Simulation summary

At the PBE level, Li4Au2GaPb in R3m shows a lattice constant a of 4.549 Å, a lattice constant c of 22.84 Å, a density of 8.502 g/cm³, a mean distance to the nearest neighbour of 2.695 Å, a shortest distance from Ga to its first shell of neighbours of 2.613 Å and a longest distance from Ga to its first shell of neighbours of 2.783 Å. According to PBEsol, GeSi5 in Pm has a lattice constant a of 6.695 Å, a lattice constant b of 3.870 Å, a lattice constant c of 9.470 Å, a density of 2.884 g/cm³, a mean distance to the nearest neighbour of 2.359 Å and a β of the conventional cell of 90.03 °. According to PBEsol, K3Re2OBr10 in I4/mmm has a lattice constant a of 7.379 Å, a lattice constant c of 17.68 Å, a density of 4.502 g/cm³ and a mean distance to the nearest neighbour of 2.567 Å. At the PBE level, technetium mononitride in Pm-3m (at 3 GPa) shows a lattice constant a of 4.019 Å, a density of 8.586 g/cm³, a mean distance to the nearest neighbour of 2.010 Å, a shortest distance from Tc to its first shell of neighbours of 2.010 Å, a longest distance from Tc to its first shell of neighbours of 2.010 Å and a change in volume of -0.894 %. At the PBE+D3(BJ) level, δ3-molybdenum mononitride shows a lattice constant a of 5.697 Å, a lattice constant c of 5.631 Å, a density of 9.227 g/cm³, a mean distance to the nearest neighbour of 2.136 Å and a shortest distance from Mo to another atom of 2.121 Å. In the lab, MoN (P63mc) shows a = 5.725, c = 5.608 Å (hexagonal, superstructure cell with doubled axes). In the lab, MoN (hexagonal) shows a density of 9.18 g/cm³ (theoretical (full) density). According to r2SCAN, HfZr2Nb2N5 in R3m has a lattice constant a of 3.186 Å, a lattice constant c of 38.95 Å, a density of 8.972 g/cm³, a mean distance to the nearest neighbour of 2.237 Å, a shortest distance from Zr to its first shell of neighbours of 2.253 Å and a longest distance from Zr to its first shell of neighbours of 2.310 Å. At the PBEsol level, PtPdAuCd in P2/m (under biaxial strain of +1.5% in the (001) plane) shows a lattice constant a of 4.915 Å, a lattice constant b of 2.931 Å, a lattice constant c of 4.838 Å, a density of 15.42 g/cm³, a mean distance to the nearest neighbour of 2.821 Å and a shortest distance from Au to its first shell of neighbours of 2.821 Å. At the LDA level, RbGaCuN2 in P-4m2 (uniaxial strain ε = +1% along [001]) shows a lattice constant a of 3.645 Å, a lattice constant c of 6.226 Å, a density of 4.955 g/cm³, a mean distance to the nearest neighbour of 2.182 Å, a shortest distance from Ga to its first shell of neighbours of 1.994 Å and a longest distance from Ga to its first shell of neighbours of 1.994 Å. At the PBE+D3(BJ) level, In2SeS in P-6m2 shows a lattice constant a of 3.960 Å, a lattice constant c of 16.36 Å, a density of 5.095 g/cm³ and a mean distance to the nearest neighbour of 2.598 Å. According to LDA, Ir2Au2Ga3Al3 in Pm (-1.6% uniaxial strain along [001]) has a lattice constant a of 5.197 Å, a lattice constant b of 4.255 Å, a lattice constant c of 7.235 Å, a density of 11.09 g/cm³, a mean distance to the nearest neighbour of 2.504 Å and a shortest distance from Au to its first shell of neighbours of 2.476 Å. According to r2SCAN, ZrSi2O6 in C222 (at 1.5 GPa) has a lattice constant a of 5.142 Å, a lattice constant b of 9.842 Å, a lattice constant c of 5.973 Å, a density of 2.674 g/cm³, a mean distance to the nearest neighbour of 1.647 Å and a shortest distance from O to its first shell of neighbours of 1.607 Å. According to PBE, SiGeN2O in Cc (+2% uniaxial strain along [100]) has a lattice constant a of 9.396 Å, a lattice constant b of 5.651 Å, a lattice constant c of 5.019 Å, a density of 3.607 g/cm³, a mean distance to the nearest neighbour of 1.712 Å and a shortest distance from Ge to its first shell of neighbours of 1.790 Å. According to PBE+D3(BJ), WMoSe4 in P-6m2 has a lattice constant a of 3.279 Å, a lattice constant c of 12.76 Å, a density of 8.325 g/cm³, a mean distance to the nearest neighbour of 2.532 Å, a shortest distance from Mo to its first shell of neighbours of 2.528 Å and a longest distance from Mo to its first shell of neighbours of 2.528 Å. According to PBEsol, Ba2InSbSe5 in Cmc2_1 has a lattice constant a of 4.283 Å, a lattice constant b of 18.90 Å, a lattice constant c of 13.00 Å, a density of 5.718 g/cm³ and a mean distance to the nearest neighbour of 2.774 Å. Experiment gives it a = 4.305, b = 18.968, c = 13.034 Å (153 K, diffraction, on the paper's own axes). Experiment gives Ba2InSbSe5 (orthorhombic) a density of 5.65 g/cm³ (153 K, calculated from X-ray cell). According to PBE, Ru3Co2Ga5 in R-3m (under biaxial strain of +1.5% in the (0001) plane) has a lattice constant a of 4.262 Å, a lattice constant c of 25.58 Å, a density of 9.528 g/cm³, a mean distance to the nearest neighbour of 2.504 Å, a shortest distance from Co to its first shell of neighbours of 2.458 Å and a longest distance from Co to its first shell of neighbours of 2.975 Å. According to PBE, LaCo4Ni6Ge2 in P4/nmm has a lattice constant a of 8.467 Å and a lattice constant c of 4.719 Å. According to PBE, PdAu6AgIn2 in P3m1 (at 1 GPa) has a lattice constant a of 4.548 Å, a lattice constant c of 11.43 Å, a density of 13.19 g/cm³, a mean distance to the nearest neighbour of 2.749 Å, a shortest distance from Pd to its first shell of neighbours of 2.764 Å and a longest distance from Pd to its first shell of neighbours of 3.148 Å. At the PBEsol level, ZnGeSn2N4 in I-4 shows a lattice constant a of 4.957 Å, a lattice constant c of 9.123 Å, a density of 6.391 g/cm³, a mean distance to the nearest neighbour of 1.994 Å, a shortest distance from Sn to its first shell of neighbours of 2.109 Å and a longest distance from Sn to its first shell of neighbours of 2.323 Å. At the PBEsol level, TaNbC2 in P4/mmm shows a lattice constant a of 3.142 Å, a lattice constant c of 4.442 Å, a density of 11.28 g/cm³, a mean distance to the nearest neighbour of 2.221 Å, a shortest distance from C to its first shell of neighbours of 2.221 Å and a longest distance from C to its first shell of neighbours of 2.222 Å. At the LDA level, Hf5Nb3 in Pm (at 15 GPa) shows a lattice constant a of 5.252 Å, a lattice constant b of 2.801 Å, a lattice constant c of 9.619 Å, a density of 13.74 g/cm³, a mean distance to the nearest neighbour of 2.718 Å and a shortest distance from Hf to its first shell of neighbours of 2.686 Å. According to PBE, Bi2RuFeO6 in R3 (uniaxial strain ε = +3% along [0001]) has a lattice constant a of 5.626 Å, a lattice constant c of 14.25 Å, a density of 8.556 g/cm³, a mean distance to the nearest neighbour of 2.082 Å, a shortest distance from Fe to its first shell of neighbours of 1.974 Å and a longest distance from Fe to its first shell of neighbours of 2.213 Å. At the PBE+D3(BJ) level, W2MoReSe8 in Pm shows a lattice constant a of 5.914 Å, a lattice constant b of 3.250 Å, a lattice constant c of 12.71 Å, a density of 8.755 g/cm³, a mean distance to the nearest neighbour of 2.531 Å and a β of the conventional cell of 95.84 °. According to PBE+U, Ti2Mn6AgO13 in R-3 has a lattice constant a of 7.867 Å and a lattice constant c of 14.41 Å. According to PBEsol, CaMgHfGe2 in Cmmm has a lattice constant a of 9.786 Å, a lattice constant b of 10.29 Å, a lattice constant c of 4.033 Å, a density of 6.350 g/cm³, a mean distance to the nearest neighbour of 2.711 Å and a shortest distance from Ca to its first shell of neighbours of 2.913 Å. At the PBE level, AgBS2 in I-42d shows a lattice constant a of 5.489 Å, a lattice constant c of 8.693 Å, a density of 4.635 g/cm³ and a mean distance to the nearest neighbour of 2.109 Å. According to PBEsol, Pt2GeSi in Pmn2_1 has a lattice constant a of 3.627 Å, a lattice constant b of 5.710 Å, a lattice constant c of 5.999 Å, a density of 13.12 g/cm³, a mean distance to the nearest neighbour of 2.459 Å and a shortest distance from Pt to its first shell of neighbours of 2.420 Å. According to r2SCAN, Mn2SeTe in P2/m (uniaxial strain ε = -3% along [001]) has a lattice constant a of 4.024 Å, a lattice constant b of 4.021 Å, a lattice constant c of 5.465 Å, a density of 5.942 g/cm³, a mean distance to the nearest neighbour of 2.733 Å and a shortest distance from Se to its first shell of neighbours of 2.733 Å. At the PBE+U level, Sr4Y2Fe2O9 in Fmmm shows a lattice constant a of 8.571 Å, a lattice constant b of 8.776 Å and a lattice constant c of 15.65 Å. According to rev-vdW-DF2, Pd2Se3S in P21 has a lattice constant a of 5.885 Å, a lattice constant b of 5.788 Å, a lattice constant c of 7.263 Å, a density of 6.468 g/cm³, a mean distance to the nearest neighbour of 2.373 Å and a β of the conventional cell of 90.74 °. According to PBEsol, molybdenum monoboride in I4_1/amd has a lattice constant a of 3.104 Å, a lattice constant c of 16.90 Å, a density of 8.711 g/cm³, a mean distance to the nearest neighbour of 2.084 Å, a shortest distance from Mo to its first shell of neighbours of 2.303 Å and a longest distance from Mo to its first shell of neighbours of 2.493 Å. When MoB (I41/amd) is measured, a = 3.11, c = 16.97 Å (α, MoB type) and the density is 8.8 g/cm³ (α). At the PBE level, Sc7InN8 in C2/m (under biaxial strain of -0.5% in the (010) plane) shows a lattice constant a of 11.06 Å, a lattice constant b of 6.431 Å, a lattice constant c of 5.530 Å, a density of 4.850 g/cm³, a mean distance to the nearest neighbour of 2.230 Å and a shortest distance from In to its first shell of neighbours of 2.324 Å. At the r2SCAN level, In4GaAlN6 in Cm shows a lattice constant a of 5.908 Å, a lattice constant b of 10.25 Å, a lattice constant c of 5.484 Å, a density of 6.397 g/cm³, a mean distance to the nearest neighbour of 1.998 Å and a β of the conventional cell of 90.05 °.